Computed values

With HSE06, of the electrons alone, at long wavelengths, we obtain for LuVO4 (lutetium orthovanadate) [C2/m, no. 12] an optical anisotropy Δn of 0.009 and a refr. index of 1.868. Calculations on PtCd2In [P63/mmc] with RPBE (remark: −0.45 eV on another face) yield a DFT-RPBE COOH adsorption energy of -0.19 eV. Calculations on a cobalt-on-silicon substitution in Ag2SiSe3 [Cmc2_1, no. 36] with r2SCAN+rVV10, against HSE06's band edges yield an acceptor CTL w.r.t. VBM of 0.44 eV and a deepest defect level measured from the nearest band edge of 0.44 eV. With r2SCAN meta-GGA, we obtain for Zr3Ir [I-42m, no. 121] an equilibrium crystal shape (ECS) elongation of 1, a Wulff shape flatness of 1, an area fraction of the dominant facet family in the Wulff shape of 20 %, a Wulff-shape surface energy Σγ_hkl A_hkl/ΣA_hkl of 1.813 J/m^2, a 5 nm particle formation energy of -0.285 eV/atom and a Wulff shape sphericity Ψ of 0.98. With r2SCAN meta-GGA, we obtain for Y2Cu3 [Cmce] an atomic volume of 18.9 Å^3/atom. Calculations on CsSbS2 (10-2) [P2_1/c, no. 14] with r2SCAN meta-GGA yield a surface formation energy of 0.17 J/m^2. Calculations on SrAlTaO5 [C2/c, no. 15] with r2SCAN meta-GGA yield a ρ_calc of 5.87 g/cc, an energy relative to competing phases of 9 meV/atom and a cohesion energy of 6.76 eV/atom. With r2SCAN meta-GGA, we obtain for dehydroxylated pyrophyllite (Al2Si4O11) a clamped-ion dielectric permittivity ε(∞) of 2.37. With r2SCAN+rVV10, we obtain for TiAs2O7 (titanium pyroarsenate) [C2/c, no. 15] an atomic volume of 12.4 Å^3/atom. When TiAs2O7 (C2/c) is measured, the volume is 12.46 Å³/atom (298 K, diffraction). Calculations on L21 ScNi2Ga with r2SCAN meta-GGA yield a transport spin polarisation Pt (negative for minority spin) of 0.00 %, a minimum plasma energy ħω_p over all directions of 5.39 eV, a maximum plasma frequency over all directions of 5.39 eV, a ρ × λ of 8.8 10⁻¹⁶ Ω m², a resistivity–mean free path product along the most favorable axis of 8.8 10⁻¹⁶ Ω m² and a resistivity times electron mean free path along the axis where the product is largest of 8.8 10⁻¹⁶ Ω m². Calculations on ordered In0.25Al1.75Te4O11 [P1, no. 1] with r2SCANh yield a calculated E_gap of 4.03 eV. Calculations on TbAu2Al2 [P4/nmm, no. 129] with r2SCAN meta-GGA (remark: 4f moments left out) yield a net magnetization of 0.00 μB per atom.